crystal	space group	method	remark	result	experiment
cubic Co1 Ge1 Ir1 Mn1	F-43m	DFT (r2SCAN)	-	maximum local moment m_max 3.48 Bohr magnetons; magnetisation μ0M 1.12 T; absolute DOS spin polarization at EF 83 %; energy of the lowest non-ferromagnetic order relative to the ferromagnetic state 180 meV per magnetic atom	-
hexagonal Mo1 Se4 Ta1	P-6m2	r2SCAN+rVV10	-	maximum local moment m_max 0.35 Bohr magnetons; magnetisation μ0M 0.07 T; absolute DOS spin polarization at EF 31 %; energy of the lowest non-ferromagnetic order relative to the ferromagnetic state 0.0 meV per magnetic atom	-
orthorhombic Fe2 In1 Sn3	Fmm2	DFT-PBE	-	maximum local moment m_max 2.00 Bohr magnetons; magnetisation μ0M 0.00 T; absolute DOS spin polarization at EF 0.0 %; energy of the lowest non-ferromagnetic order relative to the ferromagnetic state -29 meV per magnetic atom	-
monoclinic Br2 C1 Co2 O3	C2	r2SCAN+rVV10	-	maximum local moment m_max 2.48 Bohr magnetons; magnetisation μ0M 0.00 T; energy of the lowest non-ferromagnetic order relative to the ferromagnetic state -18 meV per magnetic atom	-
monoclinic cupric chloride	P21/c	DFT (r2SCAN)	-	maximum local moment m_max 0.49 Bohr magnetons; magnetisation μ0M 0.00 T; energy of the lowest non-ferromagnetic order relative to the ferromagnetic state -58 meV per magnetic atom	CuCl2 (monoclinic layered, C2/m): ordered moment = 0.5 μB (for Cu, 2 K, neutron powder diffraction)
monoclinic Li1 Mn1 O3	C2/m	r2SCAN+U	-	maximum local moment m_max 2.48 Bohr magnetons; magnetisation μ0M 0.00 T; energy of the lowest non-ferromagnetic order relative to the ferromagnetic state -72 meV per magnetic atom	-
Li5Mn3N4	P-42m	DFT (r2SCAN)	-	maximum local moment m_max 3.17 Bohr magnetons; magnetisation μ0M 0.00 T; absolute DOS spin polarization at EF 0.0 %	-
monoclinic Ba2 Co1 Se4	P2/m	r2SCAN+rVV10	-	maximum local moment m_max 2.16 Bohr magnetons; magnetisation μ0M 0.00 T; energy of the lowest non-ferromagnetic order relative to the ferromagnetic state -200 meV per magnetic atom	-
rhombohedral Al4 Co3	R-3m	DFT (r2SCAN)	the magnetic order is undecided	maximum local moment m_max 0.51 Bohr magnetons; magnetisation μ0M 0.00 T; absolute DOS spin polarization at EF 0.0 %; energy of the lowest non-ferromagnetic order relative to the ferromagnetic state -0.8 meV per magnetic atom	-
orthorhombic Cl11 Fe1 Mg2 Rb4	Amm2	r2SCAN+U+rVV10	-	maximum local moment m_max 3.89 Bohr magnetons; magnetisation μ0M 0.00 T; energy of the lowest non-ferromagnetic order relative to the ferromagnetic state -174 meV per magnetic atom	-
Mn2Cd4Sb2Te3	P3m1	r2SCAN+rVV10	-	maximum local moment m_max 4.29 Bohr magnetons; magnetisation μ0M 0.00 T; absolute DOS spin polarization at EF 13 %; energy of the lowest non-ferromagnetic order relative to the ferromagnetic state -195 meV per magnetic atom	-
Fe2Co4GaAs	P4/mmm	DFT (r2SCAN)	-	maximum local moment m_max 3.13 Bohr magnetons; magnetisation μ0M 1.50 T; absolute DOS spin polarization at EF 100 %; energy of the lowest non-ferromagnetic order relative to the ferromagnetic state 236 meV per magnetic atom	-